## BaYAgTe3 (space group Cmcm, No. 63)
r2SCAN+rVV10 results
net magnetic moment μ: 0.00 μB/atom

## La2Sn2O5 (space group P2_1/m, No. 11)
r2SCAN+rVV10 results
ΔHf: -2.73 eV atom⁻¹

## orthorhombic barium metasilicate
r²SCAN results
mass density: 4.41 g/cm3
energy relative to competing phases: 15 meV/atom
energy of cohesion: 6.27 eV atom⁻¹
expt.: density 4.399 g/cm³ (orthorhombic, 298 K)

## CrNb5O4 (space group P4/mmm)
r²SCAN results
net magnetic moment μ: 0.00 μB/atom

## Fe7Ge (space group Im-3m, No. 229), (211) facet
r2SCAN+rVV10 results
surface energy γ: 2.69 J m⁻²

## CoTeO4 (space group P2_1/c, No. 14)
r²SCAN results
net magnetic moment μ: 0.00 μB/atom

## ilmenite-type magnesium metagermanate (space group R-3, No. 148)
derived from AFQMC on cohesion (with the RPA's size correction) results
correlation component E_coh^corr of the cohesive energy: 1.96 eV atom⁻¹

## α-tin(II) tungstate
r2SCAN+rVV10 results
net magnetic moment μ: 0.00 μB/atom

## CsFeO2 (space group Ima2, No. 46), (100) facet
r2SCAN+U results
surface energy γ: 0.86 J m⁻²

## GeTaS4 (space group Imm2, No. 44)
r2SCAN+rVV10 results
net magnetic moment μ: 0.00 μB/atom

## Fe5GeSi4 (space group R-3m, No. 166), double counting: fixed, bands: pbesol, kelvin: 600
PBEsol+DMFT at 600 K with a fixed double counting, paramagnetic results
DMFT spectral gap in the paramagnetic state: 0.0 eV
DMFT quasiparticle mass enhancement m*/mb: 1.50
γ per formula unit (DMFT): 16.3 mJ/(mol K²)
largest screened local moment along one axis from paramagnetic DMFT: 0.45 μB
largest single-axis instantaneous local moment from dynamical mean-field theory: 1.70 μB

## MnCo3 (space group P4/mmm, No. 123)
r²SCAN results
largest atomic magnetic moment: 3.36 μB
magnetisation μ0M: 2.29 T
absolute DOS spin polarization at EF: 34 %
energy change from FM to the most stable non-FM ordering: 205 meV per magnetic atom
expt.: Co0.75Mn0.25 (alloy, Fm-3m): ordered moment 0.6 μB (for Co, average moment), saturation moment per atom 0.5 μB (magnetisation)